DFT results

MS1 run on hexagonal Re2GaC in P63/mmc finished: volume = 12 Å³ per atom
MS1 run on SiS2 in Pnnm finished: volume = 17 Å³ per atom; vs expt.: SiS2 (I-42d): volume = 21.34 Å³/atom (diffraction)
DFT (r2SCAN) run on triclinic MgSb4O8 in P-1 finished: volume = 14 Å³ per atom
HISS run on CsCl-type RhIn, biaxial ε_∥ = +0.8%, (110) plane finished: volume = 16 Å³ per atom; vs expt.: unstrained RhIn (Pm-3m): volume = 16.32 Å³/atom (diffraction)
DFT (r2SCAN) run on cubic CaSi2 (calcium disilicide) in P4332 finished: volume = 21 Å³ per atom; vs expt.: CaSi2 (P-3m1): volume = 22.25 Å³/atom (diffraction)
r2SCAN+rVV10 run on MgLaRhSi2 in I-4m2 finished: volume = 19 Å³ per atom
PET-MAD-S 1.6 (machine-learned potential) run on In2AlGaSe4 in P1, -1.6% biaxial strain in the (001) plane finished: volume = 27 Å³ per atom
PET-OMAD-S (machine-learned potential) run on cubic GaVO4 (gallium orthovanadate) in F-43m finished: volume = 22 Å³ per atom
DFT (PBEsol) run on wurtzite beryllium selenide finished: volume = 17 Å³ per atom
hybrid DFT (HSE06) run on cubic TiPdAuIn in F-43m finished: volume = 17 Å³ per atom
r2SCAN+SOC run on tetragonal VMo3Cu4Al4 in I4mm, under 4 GPa pressure finished: volume = 14 Å³ per atom
PET-OMat-S (machine-learned potential) run on orthorhombic tridymite (SiO2) in C2221 finished: volume = 16 Å³ per atom; vs expt.: volume = 15.08 Å³/atom (diffraction)
DFT (PBEsol) run on hexagonal Ti2As in P-62m finished: volume = 16 Å³ per atom
DFT (PBEsol) run on orthorhombic RbKAuBi in Ama2 finished: volume = 36 Å³ per atom
r2SCANh run on SrCaHgGe in I-4m2 finished: volume = 28 Å³ per atom
DFT (r2SCAN) run on rhombohedral CsAcTeSe in R3m, ε_[11-20] = +1%, uniaxial finished: volume = 43 Å³ per atom
DFT (r2SCAN) run on orthorhombic YRuIr in Imma finished: volume = 18 Å³ per atom
MACE-MPA-0 (machine-learned potential) run on rhombohedral Au3AgZn4 in R-3m, under 10 GPa pressure finished: volume = 15 Å³ per atom
PET-MAD-S 1.6 (machine-learned potential) run on rhombohedral Al2O3 (aluminum(III) oxide) in R3m, biaxial ε_∥ = +1.5%, (0001) plane finished: volume = 9 Å³ per atom; vs expt.: unstrained Al2O3 (R-3c): volume = 8.49 Å³/atom (298 K, diffraction)
DFT (LDA) run on monoclinic Pb2Ti3O8 in C2/m, biaxial ε_∥ = +1.5%, (010) plane finished: volume = 13 Å³ per atom
DFT (r2SCAN) run on tetragonal CdSiN2 in I-42d, biaxial ε_∥ = -0.75%, (001) plane finished: volume = 12 Å³ per atom
TM run on tetragonal MgAlIn2 in I-4m2, biaxial ε_∥ = -1.5%, (001) plane finished: volume = 21 Å³ per atom
WC run on Ni2GaAl in P4/mmm finished: volume = 12 Å³ per atom
WC run on tetragonal CsNaHgS2 in I-4m2 finished: volume = 27 Å³ per atom